ZnZrF6 (zinc hexafluorozirconate) [No. 166], cell parameters taken from CdZrF6 | CHGNet 0.3.0 (machine-learned potential) | arithmetic mean of the Voigt and Reuss shear moduli 21.80 GPa | aggregate Young's modulus Y (VRH) 59.02 GPa | νH 0.353 | longitudinal acoustic velocity (polycrystalline average) 5.589 km s⁻¹ | vt (polycrystal) 2.660 km s⁻¹ | Debye temperature from elastic constants 338.5 K
vanadium molybdenum sulfide (V2MoS8) [No. 35] | DFT (PBEsol) | theoretical band-gap energy 0.00 eV
platinum titanium germanide (Pt5TiGe3) [No. 38], cell parameters taken from Pt5NiGe3 | DFT (PBEsol) | theoretical band-gap energy 0.00 eV
Nb7Co [Im-3m] | HSE06 hybrid DFT | total magnetic moment per atom 0.03 Bohr magnetons per atom
Ag8Pb [I4/mmm] | EAM (force field) | volume 18.5 Å³ per atom
C13H16Ru [No. 19], under 8 GPa | rVV10 | me* 3.99 m_0
double perovskite WCdBa2O6 [No. 225], under 3 GPa | DFT (PBEsol) | volume 14.2 Å³ per atom
stannite copper zinc germanium sulfide [No. 121], +3% strain applied along the [001] axis | HSE06 hybrid DFT | lattice parameter a 5.238 Å | unit-cell edge length c 11.03 Å | density 4.316 g/cm^3 | average nearest-neighbor distance ⟨dNN⟩ 2.275 Å | minimum first-shell distance around Cu 2.319 Å | first-shell Cu bond distance (max.) 2.319 Å; vs experimental value: unstrained Cu2ZnGeS4 (I-42m): a = 5.34 Å; unstrained Cu2ZnGeS4 (stannite, I-42m): density = 4.354 g/cm³ (300 K, X-ray)